Simulation summary

Calculations on AgNi3Co2 (P4/mmm, tetragonal) (+0.75% biaxial strain in the (001) plane) with LDA yield a density of states within about 0.2 eV of the Fermi level of 1.097 states/eV per atom, a spin polarisation near the Fermi level of -73.02 % and a largest spin moment on one atom of 1.801 μB.

With BEEF-vdW, we obtain for Ag2CS3 (P2_1/m, monoclinic) a formation energy of 0.06 eV per atom.

With LDA, we obtain for Ga2CS (I-42d) (-3.6% biaxial strain in the (100) plane) a volume of 15.1 Å³ per atom.

Calculations on RhLaAs (P6_3/mmc, hexagonal) with rev-vdW-DF2 yield a volume of 22.2 Å³ per atom. Measurements on RhLaAs (I41md) find a volume of 21.84 Å³/atom (diffraction).

With spline MEAM (force field), we obtain for Si (C2/m, monoclinic) (+3% biaxial strain in the (001) plane) an energy relative to the unstrained cell of 16.75 meV/atom and a mean in-plane stress, positive in tension of 4.392 GPa.

Calculations on ZnRu2Y2 (Immm, orthorhombic) with LDA yield a volume of 18.8 Å³ per atom.

Calculations on Nb2Ti2N3 (I4/mmm, tetragonal) (on the lattice of Ti2Mo2N3) with HSE06 yield a density of states within about 0.2 eV of the Fermi level of 0.363 states/eV per atom.

Calculations on Pt2Ti2SiGe (P-4m2, tetragonal) with PET-OMAD-S (machine-learned potential) yield a bulk modulus of 164 GPa.